{"formula": "ordered ZnSe0.5S0.5", "sg": "P-4m2", "xc": "PET-OMAD-S+D3(BJ) (machine-learned potential)", "V/N [Å3/atom]": 20.1}
{"formula": "Mo2 Si6 W1", "sg": "C222", "xc": "PET-OMAD-S+D3(BJ) (machine-learned potential)", "V/N [Å3/atom]": 12.8}
{"formula": "cubic GeTe", "sg": "Fm-3m", "measured": "volume = 27.27 Å³/atom (diffraction)", "xc": "PBEsol", "V/N [Å3/atom]": 25.7}
{"formula": "As1 Ga1 In2 Sb2", "sg": "Imm2", "xc": "MACE-MPA-0 (machine-learned potential)", "V/N [Å3/atom]": 31.8}
{"formula": "Pt2Si", "sg": "I4/mmm", "measured": "volume = 15.49 Å³/atom (diffraction)", "xc": "PBEsol", "V/N [Å3/atom]": 15.3}
{"formula": "Bi2 Se1 Te2", "sg": "P2/m", "xc": "optB88-vdW", "V/N [Å3/atom]": 33.7}
{"formula": "Zr3Si", "sg": "P42/n", "xc": "PET-MAD-S 1.6 (machine-learned potential)", "V/N [Å3/atom]": 20.9}
{"formula": "ordered Cd0.5Hg0.5S0.5Se0.5", "sg": "R3m", "xc": "MACE-MPA-0+D3(BJ) (machine-learned potential)", "V/N [Å3/atom]": 27.5}
{"formula": "ordered Sn0.5Ge0.5F2", "sg": "P21", "xc": "LDA", "remark": "doubtful: it relaxed to a cell whose proportions differ from the given one's by over 8%", "V/N [Å3/atom]": 14.1}
{"formula": "W3MoSi8", "sg": "Cmmm", "xc": "PBEsol", "V/N [Å3/atom]": 13.4}
{"formula": "ordered In0.375Al0.625As", "sg": "Amm2", "xc": "LDA", "V/N [Å3/atom]": 24.0}
{"formula": "ordered GaTe0.5Se0.5", "sg": "P63mc", "xc": "PBE+D3(BJ)", "V/N [Å3/atom]": 27.3}
{"formula": "Cd6SeSTe4", "sg": "Cm", "xc": "r2SCAN", "V/N [Å3/atom]": 32.4}
{"formula": "ordered Mg0.25Cd0.75O", "sg": "Pm", "xc": "SevenNet-l3i5+D3(BJ) (machine-learned potential)", "V/N [Å3/atom]": 15.4}
{"formula": "CrCl3", "sg": "C2/m", "measured": "CrCl3 (P3212): volume = 22.60 Å³/atom (diffraction)", "xc": "LDA", "V/N [Å3/atom]": 20.5}
{"formula": "ordered Mg0.5Cd0.5Te0.75Se0.25", "sg": "C2", "xc": "PET-OMat-S (machine-learned potential)", "V/N [Å3/atom]": 33.5}